First-principles data

- monoclinic KZrSe2F(010) surface (P2_1/m), film thickness 5.7 Å: r2SCAN mean NN distance 2.350 Å, height difference between the highest and lowest nuclei in the film 6.721 Å, shortest interatomic distance d_min 1.911 Å
- monoclinic ordered InP0.4As0.6(100) surface (C2), film thickness 4.7 Å: HSE06 surface energy σ 0.94 J/m²
- Rh5Pt2 (I4/mmm): r2SCAN unit-cell parameter a 2.710 Å, unit-cell edge length c 27.02 Å
- trigonal ordered Sn0.5Ge0.25Si0.25(10-10) surface (P-3m1), hydrogen-terminated film, 3.7 Å thick: HSE12s computed band gap 0.96 eV
- CsAu3S2 (P-3m1): HSE06 unit-cell parameter a 6.388 Å, unit-cell edge length c 5.613 Å [lab value: a = 6.192, c = 5.08 Å (diffraction)]
- alpha-nickel(II) molybdate: r2SCAN+rVV10 largest single-site spin moment (m_max) 1.654 Bohr magnetons [lab value: ordered moment 1.62 μB (for Ni, 1.5 K, neutron powder diffraction)]
- TaNb2C2 (R-3m), (11-20) surface, 7.8 Å film: r2SCAN N(E) within ~0.2 eV of EF 0.603 states/eV per atom
- tetragonal ZrNi2Si2 (I4/mmm), Cr-on-Zr substitution, 1 out of 5: r2SCAN unit-cell parameter a 3.726 Å, unit-cell edge length c 9.691 Å, average distance from the impurity site to the 16 nearest atoms 2.962 Å, relative change in mean atomic volume -0.756 %
- hexagonal LaPt4Zn6 (P-6m2), neutral Zn-site vacancy (12-fold site), 33-atom supercell, elemental reference states: N12 (remark: doubtful: it includes the strain energy of another functional's geometry) E_f 1.84 eV
- Mg2Cd4SSe5 (Pm), neutral Se vacancy (site 5 of 5), 48-atom cell, from the pure elements: r2SCAN+D4+SOC (remark: doubtful: it includes the strain energy of another functional's geometry) E_f 3.97 eV
- tetragonal FeCoPd4(110) surface (P4/mmm), film thickness 7.6 Å: PBEsol magnetic moment per atom 1.10 μB per atom
- monoclinic Sb2OSTe (C2/m): SevenNet-0+D3(BJ) (machine-learned potential) G_VRH 10.84 GPa, E_VRH 28.22 GPa, largest normal-mode wavenumber at the simulation cell's Brillouin-zone center 536.0 1/cm, Poisson's ratio (Voigt–Reuss–Hill average) 0.302
- orthorhombic Ca2RhPdSn4 (Amm2), neutral Rh antisite on the Sn site (next to 5 Ca, 2 Pd, 1 Rh and 4 Sn), 32 atoms/cell: r2SCAN mean radial shift ⟨Δr⟩ of the defect's first neighbours (negative if inward) -0.089 Å, largest displacement magnitude among host-lattice atoms 0.282 Å
- rhombohedral Y6UO12 (R-3), neutral Y-site vacancy, 38 atoms/cell: GAM computed largest energy gap near the Fermi level 1.002 eV, computed ε(lowest unoccupied) − ε(highest occupied) 0.017 eV
- monoclinic CsSnF2Br(010) surface (Cm), film thickness 7.1 Å: HSE06 (remark: doubtful: it includes the strain energy of another functional's geometry) surface energy σ 0.07 J/m²
- Ba2Au4AgSi3 (C222), As substituting for Si (5-fold site), 1 in 9: optPBE-vdW (remark: doubtful: it includes the strain energy of another functional's geometry) substitution energy E_sub -0.55 eV